First-principles data

r2SCAN gives CaTiAsH [P4/nmm] a volume per atom of 17.2 Å^3/atom. r2SCAN predicts that LiH2PO4 [Fdd2] has a magnetization M of 0.00 μ_B/atom. r²SCAN+U predicts that LiVTcO5 [P-1] has a volume per atom of 12.0 Å^3/atom. HSEsol gives NaTlTe2 [I4/mcm] a computed electronic band gap of 0.21 eV. r2SCAN predicts that LaIn2 [Imma] has a G-modulus of 33 GPa and an E-modulus of 82 GPa. HSE06 gives CsBe2GeAs3 [Ama2] a computed direct band gap of 0.60 eV. r2SCAN gives RbO4 [I-42m] a volumetric mass density of 2.45 g/cm3, a ΔE vs. competing phases of 153 meV per atom, a cohesive energy of 2.84 eV per atom and a density of states at the Fermi level of 1.02 per eV per atom. r²SCAN+rVV10 gives CoMnMoO6 [P-421m] an E_form of -1.86 eV per atom. r2SCAN predicts that Fe2VO4 [Pmma] (remark: the magnetic order is undecided) has a largest local moment of 3.59 μ_B, a net magnetization of 0.00 T, a magnitude of the spin polarization at the Fermi level of 0.0 % and a FM stabilisation energy against the most favourable competing order of -181 meV per magnetic atom. Experiment gives Fe2VO4 (spinel, Fd-3m) a saturation moment per atom of 0.109 μB (4.2 K). r2SCAN gives ZrZnAl2 [P42/mmc] a volumetric mass density of 5.23 g/cm3, a ΔE vs. competing phases of -18 meV per atom, a cohesive energy of 4.10 eV per atom and a density of states at the Fermi level of 0.24 per eV per atom. r2SCAN gives VH2 [P63/mmc] a volumetric mass density of 4.64 g/cm3, a ΔE vs. competing phases of 100 meV per atom, a cohesive energy of 3.30 eV per atom and a density of states at the Fermi level of 0.41 per eV per atom. In experiments on VH2 (Fm-3m), the density is 4.55 g/cm³ and the cohesive energy is 3.42 eV per atom. PBE gives HoAu2 [I4/mmm] a volume per atom of 21.0 Å^3/atom. Experiment gives it a volume of 20.15 Å³/atom (diffraction). HSE06 gives Rb2HfF6 [P-3m1] a computed direct band gap of 9.55 eV. HSE06 gives ZnSc2Se4 [Fd-3m] a computed direct band gap of 0.99 eV. Measurements on ZnSc2Se4 (Fd-3m) find a band gap of 1.35 eV (powder, diffuse reflectance). r²SCAN+D4 gives SbBrF2 [I-4] a magnetization M of 0.00 μ_B/atom. r²SCAN+U gives Co2ClF5 [C2] a largest local moment of 3.04 μ_B, a net magnetization of 0.00 T and a FM stabilisation energy against the most favourable competing order of -122 meV per magnetic atom.